Computed values

- GdYBi22Cu8O48 (C2): r2SCAN+U (remark: the magnetic order is undecided) largest site-resolved magnetic moment 6.87 Bohr magnetons, volume magnetization μ0M 0.07 T, energy change from FM to the most stable non-FM ordering 0.0 meV per magnetic atom
- monoclinic GeMo7Si16O48 (P2): r2SCAN+U (remark: the magnetic order is undecided) largest site-resolved magnetic moment 1.06 Bohr magnetons, volume magnetization μ0M 0.08 T
- Ti2W3N6 (P6322): r²SCAN largest site-resolved magnetic moment 0.57 Bohr magnetons, volume magnetization μ0M 0.00 T, magnitude of the spin polarisation P at the Fermi energy 0.00 %, energy change from FM to the most stable non-FM ordering -9 meV per magnetic atom
- rhombohedral nickel indium oxide NiInO3 (R3): r²SCAN largest site-resolved magnetic moment 1.57 Bohr magnetons, volume magnetization μ0M 0.22 T, energy change from FM to the most stable non-FM ordering 1.4 meV per magnetic atom
- cubic barium manganese oxide BaMnO3 (Pm-3m): HSE (remark: the magnetic order is undecided) largest site-resolved magnetic moment 2.60 Bohr magnetons, volume magnetization μ0M 0.00 T; vs experiment: BaMnO3 (P63/mmc): ordered moment 1.31 μB (for Mn, 1.7 K, neutron powder diffraction)
- orthorhombic Na3Fe6Co18SiP14 (Cmm2): r²SCAN largest site-resolved magnetic moment 2.33 Bohr magnetons, volume magnetization μ0M 0.00 T, magnitude of the spin polarisation P at the Fermi energy 0.00 %, energy change from FM to the most stable non-FM ordering -24 meV per magnetic atom
- Cr4Ge2O9Cl2 (P321): r2SCAN+U+rVV10 largest site-resolved magnetic moment 2.41 Bohr magnetons, volume magnetization μ0M 0.00 T, energy change from FM to the most stable non-FM ordering -83 meV per magnetic atom
- tetragonal intermetallic MgNiPt2 (I4/mmm): r²SCAN largest site-resolved magnetic moment 1.06 Bohr magnetons, volume magnetization μ0M 0.28 T, magnitude of the spin polarisation P at the Fermi energy 57 %, energy change from FM to the most stable non-FM ordering 7 meV per magnetic atom
- hexagonal intermetallic Ta2Co3Be (P6_3/mmc): r²SCAN largest site-resolved magnetic moment 0.89 Bohr magnetons, volume magnetization μ0M 0.00 T, magnitude of the spin polarisation P at the Fermi energy 0.00 %, energy change from FM to the most stable non-FM ordering -11 meV per magnetic atom
- monoclinic gold titanium ruthenium oxide AuTiRuO6 (P2/m): r²SCAN (remark: the magnetic order is undecided) largest site-resolved magnetic moment 0.82 Bohr magnetons, volume magnetization μ0M 0.00 T, magnitude of the spin polarisation P at the Fermi energy 0.00 %, energy change from FM to the most stable non-FM ordering -3 meV per magnetic atom
- hexagonal intermetallic YThCo10 (P6/mmm): r²SCAN largest site-resolved magnetic moment 1.84 Bohr magnetons, volume magnetization μ0M 1.04 T, magnitude of the spin polarisation P at the Fermi energy 77 %
- tetragonal vanadium tungsten tin arsenide V3W13SnAs (P4mm): r²SCAN (remark: the magnetic order is undecided) largest site-resolved magnetic moment 1.54 Bohr magnetons, volume magnetization μ0M 0.00 T, magnitude of the spin polarisation P at the Fermi energy 0.00 %, energy change from FM to the most stable non-FM ordering -1 meV per magnetic atom
- Zr8TiNbZn2Sb4 (P42/mcm): r2SCAN+rVV10 largest site-resolved magnetic moment 0.55 Bohr magnetons, volume magnetization μ0M 0.01 T, magnitude of the spin polarisation P at the Fermi energy 5 %, energy change from FM to the most stable non-FM ordering 15 meV per magnetic atom
- tetragonal ruthenium tantalum oxide Ru4Ta3O14 (P4_2/mnm): r²SCAN largest site-resolved magnetic moment 0.58 Bohr magnetons, volume magnetization μ0M 0.00 T, magnitude of the spin polarisation P at the Fermi energy 0.00 %
- ramsdellite MnO2 (Pnma): r2SCAN+rVV10 largest site-resolved magnetic moment 2.44 Bohr magnetons, volume magnetization μ0M 0.00 T, energy change from FM to the most stable non-FM ordering -51 meV per magnetic atom; vs experiment: MnO2 (rutile, P42/mnm): ordered moment 2.34 μB (for Mn, neutron scattering)
- KMn15S15Cl (R3m): HSE largest site-resolved magnetic moment 4.45 Bohr magnetons, volume magnetization μ0M 0.10 T, energy change from FM to the most stable non-FM ordering -62.3 meV per magnetic atom
- triclinic Ba7Cu8PtSi16O48 (P1): HSE (remark: the magnetic order is undecided) largest site-resolved magnetic moment 0.76 Bohr magnetons, energy change from FM to the most stable non-FM ordering -5 meV per magnetic atom
- orthorhombic titanium technetium nitride TiTc2N4 (Pnnm): r²SCAN (remark: the magnetic order is undecided) largest site-resolved magnetic moment 0.27 Bohr magnetons, volume magnetization μ0M 0.00 T, magnitude of the spin polarisation P at the Fermi energy 0.00 %, energy change from FM to the most stable non-FM ordering -5 meV per magnetic atom
- triclinic thallium yttrium uranium chloride Tl4Y7UCl28 (P1): r2SCAN+rVV10 (remark: the magnetic order is undecided) largest site-resolved magnetic moment 2.67 Bohr magnetons, volume magnetization μ0M 0.03 T, energy change from FM to the most stable non-FM ordering 0.0 meV per magnetic atom
- cubic NiPS (P2_13): r²SCAN (remark: the magnetic order is undecided) largest site-resolved magnetic moment 0.50 Bohr magnetons, volume magnetization μ0M 0.16 T, magnitude of the spin polarisation P at the Fermi energy 51 %
- NbRuW17S35 (P3m1): r2SCAN+rVV10 (remark: the magnetic order is undecided) largest site-resolved magnetic moment 2.17 Bohr magnetons, volume magnetization μ0M 0.03 T, energy change from FM to the most stable non-FM ordering 0.0 meV per magnetic atom
- orthorhombic intermetallic LiFe2Ir4Ga (Pmm2): r²SCAN largest site-resolved magnetic moment 3.16 Bohr magnetons, volume magnetization μ0M 0.00 T, magnitude of the spin polarisation P at the Fermi energy 0.00 %, energy change from FM to the most stable non-FM ordering -71 meV per magnetic atom
- monoclinic scandium carbide Sc3C2 (C2/m): r²SCAN (remark: the magnetic order is undecided) largest site-resolved magnetic moment 0.08 Bohr magnetons, volume magnetization μ0M 0.13 T, magnitude of the spin polarisation P at the Fermi energy 61 %
- rhombohedral titanium cobalt silicide Ti4Co7Si4 (R3m): r²SCAN (remark: the magnetic order is undecided) largest site-resolved magnetic moment 1.16 Bohr magnetons, volume magnetization μ0M 0.32 T, magnitude of the spin polarisation P at the Fermi energy 100 %, energy change from FM to the most stable non-FM ordering 0.0 meV per magnetic atom
- wolframite-type NiWO4: r2SCAN+U largest site-resolved magnetic moment 1.70 Bohr magnetons, volume magnetization μ0M 0.00 T, energy change from FM to the most stable non-FM ordering -7.7 meV per magnetic atom; vs experiment: ordered moment 2.25 μB (for Ni, by neutron diffraction, on a single crystal)
- hexagonal intermetallic Rb2Na (P6_3/mmc): r2SCAN+rVV10 largest site-resolved magnetic moment 0.15 Bohr magnetons, volume magnetization μ0M 0.00 T, magnitude of the spin polarisation P at the Fermi energy 0.00 %
- hexagonal Al2NbN4H2 (P6_3/mmc): r²SCAN (remark: the magnetic order is undecided) largest site-resolved magnetic moment 0.38 Bohr magnetons, volume magnetization μ0M 0.11 T, magnitude of the spin polarisation P at the Fermi energy 76 %, energy change from FM to the most stable non-FM ordering -1 meV per magnetic atom
- NaMnW2O8 (P-1): r²SCAN largest site-resolved magnetic moment 3.21 Bohr magnetons, volume magnetization μ0M 0.00 T, energy change from FM to the most stable non-FM ordering -13 meV per magnetic atom
- monoclinic hafnium titanium copper silicide Hf15Ti47CuSi (Pm): r²SCAN largest site-resolved magnetic moment 0.28 Bohr magnetons, volume magnetization μ0M 0.00 T, magnitude of the spin polarisation P at the Fermi energy 1 %
- tetragonal intermetallic Fe6CoAl (P4/mmm): r²SCAN largest site-resolved magnetic moment 2.81 Bohr magnetons, volume magnetization μ0M 2.15 T, magnitude of the spin polarisation P at the Fermi energy 22 %, energy change from FM to the most stable non-FM ordering 202 meV per magnetic atom
- rhombohedral copper nickel molybdenum oxide Cu2Ni3Mo2O10 (R-3m): r2SCAN+U largest site-resolved magnetic moment 1.66 Bohr magnetons, volume magnetization μ0M 0.00 T, energy change from FM to the most stable non-FM ordering -3 meV per magnetic atom
- triclinic Cu(NO3)2 (P-1): r2SCAN+U+rVV10 (remark: the magnetic order is undecided) largest site-resolved magnetic moment 0.70 Bohr magnetons, volume magnetization μ0M 0.10 T, energy change from FM to the most stable non-FM ordering 0.0 meV per magnetic atom